DFT results

Formula	Space group	Case	measured	Theory	Remark	Magnetic moment [μB per atom]
FeNiP	P-62m, #189	[11-20]–[0001] shear strain: +3.6%	-	PBEsol	-	0.39
MnIn	Pm-3m, #221	-	-	HISS	not the ground state	2.26
1T-chromium ditelluride	P-3m1, #164	-	saturation moment per atom 0.7 μB (magnetisation)	r2SCAN+rVV10	-	0.86
LaBiFeAlO6	R3, #146	-	-	HSE06	not the ground state	0.50
CaCoMnGe2	I-4m2	+1.5% biaxial strain in the (001) plane, other dimensions held	-	r2SCAN	-	0.97
ZrCr2Mn	F-43m, #216	fixed TiCr2Mn cell	-	r2SCAN	doubtful	0.14
Mn2Ge	P63/mmc, #194	-	-	LDA	-	1.19
CaFeO2	C2/m, #12	-	-	MS-B86bl	-	0.84
NiCo3	Pm-3m, #221	fixed MoCo3 cell	-	r2SCAN	-	1.59
LaMn2Ge2N	Cmmm	-	-	optB86b-vdW	-	0.00
2H-vanadium ditelluride	P63/mmc, #194	-	-	r2SCAN	-	0.33
VAlO3	R-3	-	-	PBEsol	-	0.40
TiAg3	P63/mmc, #194	-	-	LDA	-	0.06
FeCo4Mn	P6/mmm, #191	uniaxial [0001] strain of +2.4%	-	r2SCAN	doubtful	0.93
YMnRuSi2	I-4m2, #119	-	-	PBEsol	doubtful: it relaxed to a cell whose proportions differ from the given one's by over 8%	0.52
MnRh	Pm-3m, #221	(110) biaxial strain, ε = +1.6%	-	HSE06	-	2.52